Computed values

- FeGe$_{2}$ [P4/mmm, #123], ferromagnetic (100) planes stacked antiferromagnetically: MS0 volume 14 Å³/atom
- Hg2Cd3S4Te [R3m]: DFT (PBEsol) volume 27 Å³/atom
- CsHTe [P21/m]: DFT (r2SCAN) volume 40 Å³/atom
- CoNi3 [I4/mmm]: DFT (r2SCAN) volume 11 Å³/atom
- Ga$_{4}$P$_{2}$AsSb [P3m1, #156], -1.5% biaxial strain parallel to (0001): N12 volume 22 Å³/atom
- Mo$_{3}$Zn [Pm-3n, #223]: PET-OMat-S (machine-learned potential) volume 15 Å³/atom
- Fe$_{6}$PtPd [Fm-3m, #225], uniaxially strained by +0.5% along [001]: EAM (force field) volume 12 Å³/atom
- gurimite (Ba$_{3}$V$_{2}$O$_{8}$): DFT (PBEsol) volume 15 Å³/atom; vs experimental value: volume 15.70 Å³/atom (diffraction)
- Ag$_{2}$Al [Cmmm, #65], uniaxially strained by -1% along [010]: DFT (r2SCAN) volume 16 Å³/atom
- Ru$_{2}$As$_{3}$N [Pm, #6]: DFT (r2SCAN) volume 15 Å³/atom
- Pd$_{5}$AuIn$_{3}$ [P6$_{3}$/mcm, #193], under an applied pressure of 2.5 GPa: vdW-DF2 volume 19 Å³/atom
- UVC$_{2}$ [Pnma, #62], uniaxially strained by +1.5% along [001]: DFT (r2SCAN) volume 12 Å³/atom